formula  space group  case  expt.  theory  remark  result
HfCu2  P6/mmm, #191  -  -  rSCAN  -  formation energy -0.14 eV per atom
TlInBi2O8  C2/m  -  -  SevenNet-0 (machine-learned potential)  -  bulk modulus 33 GPa
Zr2BTe  R-3m  -  -  PET-OMat-S (machine-learned potential)  -  shear modulus (Hill average) 70.82 GPa; Young's modulus (Hill average) 175.9 GPa; elastic constant C11 194.1 GPa; elastic constant C12 63.12 GPa; elastic constant C13 71.87 GPa; elastic constant C33 222.2 GPa
Si4Ge3Sn  Cm  -3% biaxial strain in the (001) plane  -  HSE  doubtful  computed smallest direct gap 0.735 eV
Li3NbO4  I4/mmm, #139  -  Li3NbO4 (C2/m): volume 9.39 Å³/atom (20 K, diffraction)  GGA-PBEsol  -  volume 8.9 Å³ per atom
TaRuIrRh  Pmmm, #47  -  -  GGA-PBEsol  without LO-TO splitting  highest zone-center phonon 211 cm⁻¹
Cd3SnS3Te  R3m, #160  lattice fixed to that of Cd3ZnS3Te  -  LC-ωPBE  -  computed smallest direct gap 5.875 eV
Lu3AgO6  P2/m  -  -  r²SCAN  -  formation energy -2.87 eV per atom
K2B2ZrO6  R-3m  -  -  HSE  -  computed smallest direct gap 5.350 eV
V4AgAlC2  P-6m2, #187  -  -  GGA-PBEsol  -  bulk modulus 181 GPa
Ga  R-3m, #166  P = 3 GPa  -  r²SCAN  -  density of states within about 0.4 eV of the Fermi level 0.198 states/eV per atom
Ba3PbSbSe2Br  Immm, #71  -  -  r²SCAN+rVV10  doubtful: it includes the strain energy of another functional's geometry  formation energy -1.71 eV per atom
ScTiMn4  F-43m  -  -  GGA-PBEsol  -  magnetic moment 0.26 μB per atom
Mg2Hg3SeTe4  R3m  -  -  GGA-PBEsol  -  bulk modulus 40 GPa
B1 YP  -  -  band gap 1.0 eV  r²SCAN  -  computed band gap 0.00 eV
SrCdBiF  P4/nmm, #129  +2% strain along [110], no Poisson relaxation  -  GGA-PBEsol  -  lowest optical phonon at the zone centre (negative if imaginary) 33.27 cm⁻¹